{"formula": "CaSn2Zn3O6", "sg": "P4mm", "xc": "PBEsol+D3(BJ)", "calculated band gap [eV]": 0.00}
{"formula": "C6HF2N3O6", "sg": "C2", "case": "at p = 1.5 GPa", "xc": "DD-RSH-CAM", "calculated band gap [eV]": 6.08}
{"formula": "cristobalite-type germanium dioxide", "sg": "P4_12_12", "case": "uniaxially strained by -0.8% along [110]", "xc": "B3PW91", "calculated band gap [eV]": 5.57, "experiment": "unstrained GeO2 (rutile, P42/mnm): band gap 4.68 eV (10 K, optical absorption)"}
{"formula": "chalcopyrite AgInSe2", "sg": "I-42d", "case": "-0.5% biaxial strain in the (110) plane", "xc": "PBE0", "calculated band gap [eV]": 1.57, "experiment": "unstrained AgInSe2 (I-42d): band gap 1.2 eV (powder, optical band gap)"}
{"formula": "bismuth oxyfluoride", "sg": "R-3m", "xc": "HSE06 hybrid DFT", "calculated band gap [eV]": 4.18, "experiment": "BiOF (P4/nmm): band gap 3.4 eV"}
{"formula": "Ba2IrPtSe6", "sg": "Fm-3m", "xc": "HSEsol", "calculated band gap [eV]": 0.00}
{"formula": "Hf3VCo4", "sg": "P4/mmm", "case": "(001) biaxial strain, ε_∥ = +2%, ε_⊥ = 0", "xc": "HISS", "calculated band gap [eV]": 0.00}
{"formula": "C10H8BF2N2", "sg": "P-1", "xc": "PBEsol+D3(BJ)", "calculated band gap [eV]": 0.00}
{"formula": "Co4Ga3Sn", "sg": "P4/mmm", "case": "uniaxially strained by +1.5% along [100]", "xc": "MS2", "calculated band gap [eV]": 0.00}
{"formula": "Ga2Al2NP3", "sg": "P3m1", "case": "-1.5% uniaxial strain along [0001]", "xc": "DFT-LDA", "calculated band gap [eV]": 0.18}
{"formula": "Cs2PbTe2", "sg": "Ibam", "case": "under biaxial strain of +2.4% in the (001) plane", "xc": "GW (G₀W₀@r²SCAN)", "calculated band gap [eV]": 2.58}
{"formula": "gallium oxide", "sg": "P6_3/mmc", "xc": "HSE06 hybrid DFT", "calculated band gap [eV]": 3.94, "experiment": "Ga2O3 (C2/m): band gap 4.9 eV (direct)"}
{"formula": "sodium iodate", "sg": "Pm-3m", "xc": "HSE06 hybrid DFT", "calculated band gap [eV]": 0.00}
{"formula": "A15 Nb3Ir", "xc": "HSE06 hybrid DFT", "calculated band gap [eV]": 0.00, "experiment": "band gap 0 eV (A15, a metal, no gap)"}
{"formula": "Cd2Zn2Se3Te", "sg": "C2", "case": "(001) biaxial strain, ε_∥ = +1%, ε_⊥ = 0", "xc": "DFT (PBEsol)", "calculated band gap [eV]": 0.63}
{"formula": "Sc5BiSe4", "sg": "Immm", "case": "(001) biaxial strain, ε_∥ = +1%, ε_⊥ = 0", "xc": "HSE06 hybrid DFT", "calculated band gap [eV]": 0.00}